| Formula | Space group | experiment | Theory | Theoretical least direct gap [eV] |
|---|---|---|---|---|
| KVO<sub>3</sub> (potassium metavanadate) | Pnma, orthorhombic | KVO3 (Pbcm): band gap = 3.1 eV (powder, 295 K, diffuse reflectance) | HSE06 | 4.72 |